In4GaAl3N8 [Cm] by WC -> computed band gap 0.69 eV
BiNbS2Se2, free-standing 2D crystal, +3% biaxial strain in its plane by revPBE (remark: doubtful) -> electron affinity 4.97 eV
Sn2SeTe [Amm2], -3% biaxial strain in the (001) plane by LDA -> volume 26.3 Å³ per atom
HgZnGaSb2 [P2/m], at 8 GPa by PBE+D3(BJ) -> density of states within about 0.2 eV of the Fermi level 0.395 states/eV per atom
In2S3 [R-3m] by PET-OMat-S+D3(BJ) (machine-learned potential) -> volume 22.1 Å³ per atom [observed: In2S3 (R-3c): volume 21.83 Å³/atom (diffraction)]
MgZnO2 [P3m1], at 2.5 GPa by GGA-PBEsol -> static dielectric constant 7.4
PdAu6AgIn2 [P3m1], at 1 GPa by GGA-PBE -> lattice constant a 4.548 Å, lattice constant c 11.43 Å, density 13.19 g/cm³, mean distance to the nearest neighbour 2.749 Å, shortest distance from Pd to its first shell of neighbours 2.764 Å, longest distance from Pd to its first shell of neighbours 3.148 Å
SnWS4, free-standing 2D crystal by GGA-PBE -> mean distance to the nearest neighbour 2.454 Å, height between the outermost atoms 3.140 Å, lattice constant a 3.361 Å, lattice constant b 6.396 Å, mean distance from the W site to its 6 nearest neighbours 2.426 Å
TaVO4 [Cmmm], no spin by revPBE (remark: doubtful: it includes the strain energy of another functional's geometry) -> energy relative to the ferromagnetic start 660.7 meV per V atom
InGaO3 [Cm], -1.5% uniaxial strain along [010] by GGA-PBEsol (remark: doubtful) -> hole mass (harmonic mean over directions) 1.855 m_e
K2Co2O3F2 [Cm] by r²SCAN -> largest spin moment on one atom 2.820 μB
CSi3 [P3m1], +3.6% shear strain between [0001] and [1-100] by Tersoff (force field) -> energy relative to the unstrained cell 3.964 meV/atom, shear stress 2.449 GPa
Ti5SiN8 [F-43m], +1% biaxial strain in the (001) plane by r²SCAN -> computed smallest direct gap 0.670 eV
zinc blende ZnS, +2.4% biaxial strain in the (001) plane, other dimensions held by LDA -> computed smallest direct gap 1.861 eV [observed: unstrained ZnS (sphalerite, F-43m): band gap 3.6 eV]
ZnCdSeTe [Pmm2], -1% uniaxial strain along [010] by PBE+D4 -> mean electron effective mass 0.07 electron masses
LaCu2In [Fm-3m], -4.5% uniaxial strain along [111] by LDA -> lowest optical phonon at the zone centre (negative if imaginary) 79.82 cm⁻¹
WMoSiN [Pmm2] by GGA-PBE -> transverse speed of sound in a polycrystal 3.057 km/s, elastic Debye temperature 434.6 K
FeB-type TiSi, -3% uniaxial strain along [100] by LDA -> density of states within about 0.2 eV of the Fermi level 0.289 states/eV per atom, energy relative to the unstrained cell 7.743 meV/atom, uniaxial stress, positive in tension -5.755 GPa
InOBr [Pmmn], +4.5% uniaxial strain along [010] by PBE+D3(BJ) -> longest distance from In to its first shell of neighbours 2.236 Å, mean transverse strain -1.337 %
VReS3Se [P3m1] by PBE+D3(BJ) -> formation energy -0.66 eV per atom
TiO2 [Pnma], +0.75% shear strain between [100] and [010] by HSE03 -> computed smallest direct gap 4.710 eV [observed: unstrained TiO2 (anatase, I41/amd): smallest direct gap 3.98 eV (experiment quoted from earlier work)]
HfGeSi2O8 [Immm] by GGA-PBEsol -> hole mass (harmonic mean over directions) 1.510 m_e
NiGa2SnO6 [P-6m2] by CHGNet 0.3.0 (machine-learned potential) -> volume 11.8 Å³ per atom
w-BN by GW (G₀W₀@PBE) -> computed smallest direct gap 10.15 eV [observed: BN (hexagonal (layered), P63/mmc): smallest direct gap 6.42 eV (film, 300 K, photocurrent excitation spectroscopy)]